First-principles data

rhombohedral Mo2 Ti2 V1 in R-3m, (0001) face
functional: GGA-PBEsol
work function Φ: 3.60 eV

monoclinic FeAsO₄
functional: r2SCAN+U
max. atomic moment: 3.90 μ_B
magnetic polarization J: 0.00 T
E(lowest non-FM order) − E(FM): -34 meV per magnetic atom
measured: ordered moment = 4.01 μB (for Fe, 4.2 K, time-of-flight neutron powder diffraction)